First-principles data

## Hg4SSeTe2 in I-4
Stillinger-Weber (force field) results
lowest optical phonon at the zone centre (negative if imaginary): 55.24 cm⁻¹

## rhombohedral CO2 in R-3c, #167, at 1 GPa
rVV10 results
remark: doubtful
hole mass (harmonic mean over directions): 4.053 m_e

## rhombohedral lithium lutetium sulfide LiLuS2 in R-3m, #166, (0001) in-plane biaxial strain of -4.5%, no out-of-plane cell relaxation
DD-r2SCANH results
calculated smallest direct gap: 4.333 eV

## hexagonal ordered ScAs0.5Sb0.5 in P63/mmc, #194
PBEsol results
bulk modulus: 82 GPa

## Pt4NiCu5 in P4/mmm, -1% biaxial strain in the (001) plane
TM results
net moment: 0.05 μB/atom

## tetragonal Cs2SnBr4I2 in I4/mmm, #139
HSEsol results
calculated band gap: 1.64 eV
expt.: Cs2SnBr4I2 (alloy, Fm-3m): band gap = 1.63 eV (film, from diffuse reflectance spectra)

## monoclinic Ag2Cu3Al5 intermetallic in Cm, #8, -0.8% (100) biaxial strain
PBEsol results
calculated band gap: 0.00 eV

## LaLiF4 in P4/mmm
HSE06 results
volume: 14.3 Å³/atom

## CsKI2O6 in Pm
PBEsol results
calculated band gap: 2.36 eV

## Ta2MnPd9 in I4/mmm, I4/mmm order with 56% unlike pairs
r2SCAN results
density of states within about 0.4 eV of the Fermi level: 0.429 states/eV per atom
spin polarisation near the Fermi level: 6.64 %
largest spin moment on one atom: 4.436 μB
energy relative to the P4/mmm order: -6.834 meV/atom

## Zr2VSi2 in P4/mbm
SCAN+rVV10 results
volume: 16.8 Å³/atom

## cubic Pt6GaSn intermetallic in Fm-3m, #225, at 9 GPa
OFR2 results
density of states within about 0.2 eV of the Fermi level: 0.470 states/eV per atom

## Cd2CrAl3O8 in R-3m
PBEsol+SOC results
net moment: 0.21 μB/atom

## tetragonal Sc2Rh4TlAl intermetallic in P4/mmm, #123
r2SCAN results
energy of formation: -0.91 eV/atom

## rhombohedral Fe5CoNi intermetallic in R3m, #160, +1.5% (10-10) biaxial strain
r2SCAN results
net moment: 2.23 μB/atom

## tetragonal ZrPt5Co2 intermetallic in I4/mmm, #139, ferromagnetic (001) planes stacked antiferromagnetically
r2SCAN results
volume: 14.9 Å³/atom

## tetragonal ZrRhAl5 intermetallic in P4/mmm, #123
WC results
calculated band gap: 0.00 eV

## trigonal BiAs2Te3 in P-3m1, #164, under +2.4% shear between [1-100] and [0001]
rev-vdW-DF2 results
energy relative to the unstrained cell: 2.087 meV/atom
shear stress: 0.962 GPa

## tetragonal Ir3NiCu2 intermetallic in P4mm, #99
r2SCAN results
lattice constant a: 2.698 Å
lattice constant c: 10.58 Å
density: 16.44 g/cm³
mean distance to the nearest neighbour: 2.559 Å

## CuAsN2 in C2
PET-MAD-S 1.6 (machine-learned potential) results
highest zone-centre vibration of the computed cell: 776.2 cm⁻¹
energy relative to the I-42d order: 137.6 meV/atom

## tetragonal Hf5Mn4Fe intermetallic in P4/mmm, #123
PBEsol+DMFT results
largest lasting moment of a d shell in the paramagnet: 0.674 μB
largest instantaneous moment of a d shell: 1.996 μB
mass enhancement of the quasiparticles: 1.528

## orthorhombic potassium oxide KO in Cmce, #64, under uniaxial strain of -1.5% in the [100] direction
LDA results
calculated smallest direct gap: 2.638 eV

## monoclinic Au8Zn2Mg intermetallic in C2/m, #12
HSE06 results
energy of formation: -0.26 eV/atom

## tetragonal Sr3Ga2Cu2O5Se2 in I4/mmm, #139
r2SCAN results
lattice constant a: 3.918 Å
lattice constant c: 27.38 Å
density: 6.062 g/cm³
mean distance to the nearest neighbour: 2.237 Å
shortest distance from Se to its first shell of neighbours: 2.492 Å
longest distance from Se to its first shell of neighbours: 2.492 Å

## Mn6Al2O in P-3m1
MACE-MPA-0 (machine-learned potential) results
remark: without LO-TO splitting
top optical phonon: 395 cm-1

## Pd4NiAgIn6 in I4/mmm
PBEsol results
bulk modulus: 124 GPa

## tetragonal ordered Mg0.5Cd0.5O in P4/nmm, #129
PBEsol results
volume: 11.4 Å³/atom

## monoclinic Pd5Au4 intermetallic in C2/m, #12
PBEsol results
density of states within about 0.2 eV of the Fermi level: 1.036 states/eV per atom

## Cd4HgSe5 in I-4
PBEsol results
energy of formation: -0.49 eV/atom

## hexagonal NbTaAl intermetallic in P63/mmc, #194
PBEsol results
remark: without LO-TO splitting
top optical phonon: 360 cm-1

## Na3SbF6 in R3
r2SCAN results
mean electron mass: 1.22 m_e

## orthorhombic manganese molybdenum arsenide MnMoAs2 in Pmn21, #31, up-up-down-down spin configuration
r2SCAN results
density of states within about 0.4 eV of the Fermi level: 0.609 states/eV per atom
largest spin moment on one atom: 3.406 μB